Q: What does PET-OMat-S (machine-learned potential) give for ordered In0.25Ga0.25Al0.5N (space group P-42m) (biaxially strained by +0.8% in the (110) plane)?
A: The average lattice thermal conductivity at 300 K is 72.63 W/(m K), the κ_L perpendicular to c at 300 K is 78.66 W/(m K), the lattice thermal conductivity in the c direction at 300 K is 60.56 W/(m K) and the Tr(κ_L)/3 at 300 K with zero isotopic mass variance is 73.99 W/(m K).

Task: estimate the PET-OMat-S (machine-learned potential) result for As2 O6 Pb1 (space group P-31m).
Answer: average lattice thermal conductivity at 300 K 6.234 W/(m K), κ_L perpendicular to c at 300 K 8.051 W/(m K), lattice thermal conductivity in the c direction at 300 K 2.600 W/(m K) and Tr(κ_L)/3 at 300 K with zero isotopic mass variance 6.246 W/(m K)

Task: estimate the PET-OMat-S+D3(BJ) (machine-learned potential) result for YCuSSe (space group P3m1).
Answer: average lattice thermal conductivity at 300 K 3.970 W/(m K), κ_L perpendicular to c at 300 K 4.449 W/(m K), lattice thermal conductivity in the c direction at 300 K 3.013 W/(m K) and Tr(κ_L)/3 at 300 K with zero isotopic mass variance 3.993 W/(m K)

Q: What does PBEsol give for La1 O8 Si2 Ta1 (space group I-4) (remark: doubtful: two programs disagree under PBEsol)?
A: The average lattice thermal conductivity at 300 K is 3.626 W/(m K), the κ_L perpendicular to c at 300 K is 4.230 W/(m K), the lattice thermal conductivity in the c direction at 300 K is 2.418 W/(m K) and the Tr(κ_L)/3 at 300 K with zero isotopic mass variance is 3.629 W/(m K).

Q: What does PBEsol give for diamond-cubic Ge (space group Fd-3m)?
A: The average lattice thermal conductivity at 300 K is 51.20 W/(m K) and the Tr(κ_L)/3 at 300 K with zero isotopic mass variance is 56.84 W/(m K).
In the lab, Ge (Fd-3m) shows a thermal conductivity of 59.9 W/(m K) (diamond, 300 K).

Task: estimate the r2SCAN result for HfSnO4 (space group Cmmm) (1 + 1 superlattice).
Answer: average lattice thermal conductivity at 300 K 33.93 W/(m K) and Tr(κ_L)/3 at 300 K with zero isotopic mass variance 34.60 W/(m K)

Q: What does PET-OMat-S (machine-learned potential) give for Al2 C1 O1 (space group R-3m) (biaxially strained by +0.75% in the (10-10) plane)?
A: The average lattice thermal conductivity at 300 K is 9.665 W/(m K), the κ_L perpendicular to c at 300 K is 10.33 W/(m K), the lattice thermal conductivity in the c direction at 300 K is 8.335 W/(m K) and the Tr(κ_L)/3 at 300 K with zero isotopic mass variance is 9.674 W/(m K).

Q: What does r2SCAN give for tetragonal LaVO4 (space group I41/amd)?
A: The average lattice thermal conductivity at 300 K is 8.036 W/(m K), the κ_L perpendicular to c at 300 K is 7.162 W/(m K), the lattice thermal conductivity in the c direction at 300 K is 9.785 W/(m K) and the Tr(κ_L)/3 at 300 K with zero isotopic mass variance is 8.043 W/(m K).

Q: What does PET-OMat-S (machine-learned potential) give for chalcopyrite ZnSnP2 (space group I-42d) (+1.5% [110] uniaxial strain)?
A: The average lattice thermal conductivity at 300 K is 30.57 W/(m K), the κ_L perpendicular to c at 300 K is 30.19 W/(m K), the lattice thermal conductivity in the c direction at 300 K is 31.32 W/(m K) and the Tr(κ_L)/3 at 300 K with zero isotopic mass variance is 34.45 W/(m K).
Measurements on unstrained ZnSnP2 (I-42d) find a thermal conductivity of 4.2 W/(m K) (polycrystal, 300 K, flash thermal diffusivity).

Q: What does r2SCAN give for ordered Ga0.25Al0.75N (space group P-4m2) (biaxially strained by +2% in the (100) plane)?
A: The average lattice thermal conductivity at 300 K is 105.3 W/(m K), the κ_L perpendicular to c at 300 K is 126.4 W/(m K), the lattice thermal conductivity in the c direction at 300 K is 63.07 W/(m K) and the Tr(κ_L)/3 at 300 K with zero isotopic mass variance is 108.8 W/(m K).

Task: estimate the PET-OMat-S+D3(BJ) (machine-learned potential) result for ordered Mg0.5Cd0.5S (space group R3m) (-0.5% [0001] uniaxial strain).
Answer: average lattice thermal conductivity at 300 K 10.73 W/(m K), κ_L perpendicular to c at 300 K 12.07 W/(m K), lattice thermal conductivity in the c direction at 300 K 8.052 W/(m K) and Tr(κ_L)/3 at 300 K with zero isotopic mass variance 11.09 W/(m K)

Task: estimate the PET-OMAD-S (machine-learned potential) result for O2 Sr1 (space group C2/c).
Answer: average lattice thermal conductivity at 300 K 5.353 W/(m K) and Tr(κ_L)/3 at 300 K with zero isotopic mass variance 5.364 W/(m K)

Q: What does PET-OMAD-S (machine-learned potential) give for Ga1 Na1 O2 (space group I-42d)?
A: The average lattice thermal conductivity at 300 K is 6.959 W/(m K), the κ_L perpendicular to c at 300 K is 7.177 W/(m K), the lattice thermal conductivity in the c direction at 300 K is 6.525 W/(m K) and the Tr(κ_L)/3 at 300 K with zero isotopic mass variance is 6.978 W/(m K).

Q: What does PET-OMat-S+D3(BJ) (machine-learned potential) give for O2 Pd1 (space group P63mc) (biaxially strained by +0.5% in the (0001) plane)?
A: The average lattice thermal conductivity at 300 K is 171.3 W/(m K), the κ_L perpendicular to c at 300 K is 255.1 W/(m K), the lattice thermal conductivity in the c direction at 300 K is 3.680 W/(m K) and the Tr(κ_L)/3 at 300 K with zero isotopic mass variance is 208.6 W/(m K).

Task: estimate the PET-MAD-S 1.6 (machine-learned potential) result for ordered Al0.5Ga0.5N (space group P-4m2).
Answer: average lattice thermal conductivity at 300 K 116.6 W/(m K), κ_L perpendicular to c at 300 K 134.7 W/(m K), lattice thermal conductivity in the c direction at 300 K 80.48 W/(m K) and Tr(κ_L)/3 at 300 K with zero isotopic mass variance 126.3 W/(m K)

Task: estimate the PET-OMat-S (machine-learned potential) result for Cu2 Pb1 Se4 Zn1 (space group I-4).
Answer: average lattice thermal conductivity at 300 K 3.556 W/(m K), κ_L perpendicular to c at 300 K 3.664 W/(m K), lattice thermal conductivity in the c direction at 300 K 3.341 W/(m K) and Tr(κ_L)/3 at 300 K with zero isotopic mass variance 3.581 W/(m K)

Task: estimate the PET-MAD-S 1.6 (machine-learned potential) result for ordered Si0.5Ge0.5O2 (space group Pnc2).
Answer: average lattice thermal conductivity at 300 K 27.18 W/(m K) and Tr(κ_L)/3 at 300 K with zero isotopic mass variance 28.24 W/(m K)

Task: estimate the PET-OMat-S (machine-learned potential) result for Zn2SiO4 phase II.
Answer: average lattice thermal conductivity at 300 K 9.441 W/(m K), κ_L perpendicular to c at 300 K 9.310 W/(m K), lattice thermal conductivity in the c direction at 300 K 9.704 W/(m K) and Tr(κ_L)/3 at 300 K with zero isotopic mass variance 9.676 W/(m K)

Task: estimate the PBEsol result for zinc-blende Sn0.5Ge0.5.
Answer: average lattice thermal conductivity at 300 K 32.37 W/(m K) and Tr(κ_L)/3 at 300 K with zero isotopic mass variance 34.99 W/(m K)

Task: estimate the PET-OMat-S (machine-learned potential) result for B3 N2 P1 (space group I-4m2) (at 20 GPa).
Answer: average lattice thermal conductivity at 300 K 275.4 W/(m K), κ_L perpendicular to c at 300 K 318.3 W/(m K) and Tr(κ_L)/3 at 300 K with zero isotopic mass variance 307.5 W/(m K)

Task: estimate the PBEsol result for BeZn4Se5 (space group I-4) (remark: doubtful).
Answer: average lattice thermal conductivity at 300 K 13.49 W/(m K), lattice thermal conductivity in the c direction at 300 K 13.49 W/(m K) and Tr(κ_L)/3 at 300 K with zero isotopic mass variance 14.12 W/(m K)

Task: estimate the r2SCAN result for LiNbO3-type ZnGeO3 (space group R3c).
Answer: average lattice thermal conductivity at 300 K 11.29 W/(m K), κ_L perpendicular to c at 300 K 11.10 W/(m K), lattice thermal conductivity in the c direction at 300 K 11.66 W/(m K) and Tr(κ_L)/3 at 300 K with zero isotopic mass variance 11.52 W/(m K)

Task: estimate the PET-OMat-S (machine-learned potential) result for Cd1 Se1 (space group Pmmn).
Answer: average lattice thermal conductivity at 300 K 1.770 W/(m K) and Tr(κ_L)/3 at 300 K with zero isotopic mass variance 1.783 W/(m K)
Experiment gives Cd1 Se1 (wurtzite, P63mc) a thermal conductivity of 6.2 W/(m K) (single crystal).

Q: What does PBEsol give for ordered Cd0.5Hg0.5S (space group R3m) (remark: doubtful)?
A: The average lattice thermal conductivity at 300 K is 2.467 W/(m K), the lattice thermal conductivity in the c direction at 300 K is 2.089 W/(m K) and the Tr(κ_L)/3 at 300 K with zero isotopic mass variance is 2.498 W/(m K).

Q: What does r2SCAN give for ordered Mg0.25Zn0.75O (space group P-43m)?
A: The average lattice thermal conductivity at 300 K is 33.67 W/(m K) and the Tr(κ_L)/3 at 300 K with zero isotopic mass variance is 36.54 W/(m K).

Q: What does PET-OMat-S (machine-learned potential) give for xenotime-type LuPO4 (-1.5% [001] uniaxial strain)?
A: The average lattice thermal conductivity at 300 K is 12.42 W/(m K), the κ_L perpendicular to c at 300 K is 10.38 W/(m K), the lattice thermal conductivity in the c direction at 300 K is 16.50 W/(m K) and the Tr(κ_L)/3 at 300 K with zero isotopic mass variance is 12.44 W/(m K).
In the lab, unstrained LuPO4 (I41/amd) shows a thermal conductivity of 11.97 W/(m K) (polycrystal, 98% dense, 293 K, from thermal diffusivity and specific heat).

Q: What does r2SCAN give for Ga3 P2 Sb1 (space group I-4m2)?
A: The average lattice thermal conductivity at 300 K is 28.36 W/(m K), the κ_L perpendicular to c at 300 K is 32.15 W/(m K) and the Tr(κ_L)/3 at 300 K with zero isotopic mass variance is 29.51 W/(m K).

Q: What does PET-OMat-S+D3(BJ) (machine-learned potential) give for F1 La1 S1 (space group Pnma)?
A: The average lattice thermal conductivity at 300 K is 4.981 W/(m K) and the Tr(κ_L)/3 at 300 K with zero isotopic mass variance is 4.984 W/(m K).

Q: What does PET-OMat-S (machine-learned potential) give for Ga2AlSb3 (space group Cmc21)?
A: The average lattice thermal conductivity at 300 K is 23.57 W/(m K) and the Tr(κ_L)/3 at 300 K with zero isotopic mass variance is 23.97 W/(m K).

Q: What does PET-MAD-S 1.6 (machine-learned potential) give for WZ AlAs (-2.4% [0001] uniaxial strain)?
A: The average lattice thermal conductivity at 300 K is 88.73 W/(m K), the κ_L perpendicular to c at 300 K is 88.49 W/(m K), the lattice thermal conductivity in the c direction at 300 K is 89.21 W/(m K) and the Tr(κ_L)/3 at 300 K with zero isotopic mass variance is 88.73 W/(m K).
When unstrained AlAs (F-43m) is measured, the thermal conductivity is 98 W/(m K) (300 K) and the thermal conductivity is 84 W/(m K) (bulk, approximate value). When unstrained AlAs (zincblende, F-43m) is measured, the thermal conductivity is 91 W/(m K) (298 K).

Q: What does PBEsol give for ordered Hg0.5Zn0.5S0.5Se0.5 (space group P3m1) (biaxially strained by +3% in the (0001) plane) (remark: doubtful: two programs disagree under PBEsol)?
A: The average lattice thermal conductivity at 300 K is 1.391 W/(m K), the κ_L perpendicular to c at 300 K is 1.499 W/(m K) and the Tr(κ_L)/3 at 300 K with zero isotopic mass variance is 1.399 W/(m K).

Q: What does PET-MAD-S 1.6 (machine-learned potential) give for ilmenite-type ZnSiO3?
A: The average lattice thermal conductivity at 300 K is 11.55 W/(m K), the κ_L perpendicular to c at 300 K is 12.61 W/(m K), the lattice thermal conductivity in the c direction at 300 K is 9.424 W/(m K) and the Tr(κ_L)/3 at 300 K with zero isotopic mass variance is 11.86 W/(m K).